Simulation summary

compound	symmetry	method	V/N [A^3/atom]	expt.
PdPt₆Cu	P4/mmm	r2SCAN	15	-
ScSe₃	Cmcm	r2SCAN+rVV10	21	-
CaPt₄Si₁₂	Im-3	r2SCAN	17	-
Sr₂GaN	Pnma	r2SCAN+rVV10	24	-
NiMoO4	P21/c	r2SCAN+U	13	-
BaSr₃Ca₂	Cmcm	r2SCAN	53	-
Ac₂AgP₂O	C2/m	r2SCAN	23	-
CrNb2S6	C2/m	r2SCAN+rVV10	20	-
Mg₂MnTiN₄	P2/m	r2SCAN	9	-
RbNiRhBr₆	P312	r2SCAN+U+rVV10	31	-
Sr₄PdPt₃	Pmm2	r2SCAN	27	-
Fe₃Co₅	Imm2	r2SCAN	11	-
SrGe2B2O8	Pnma	r2SCAN	12	volume 11.79 Å³/atom (293 K, diffraction)
Ni5Al3Si2	Cmcm	r2SCAN	12	-
Ca₃La₂Ge₄	P2₁/c	r2SCAN	27	-
Fr₂Ag₂ZrSe₄	C222	r2SCAN+rVV10	32	-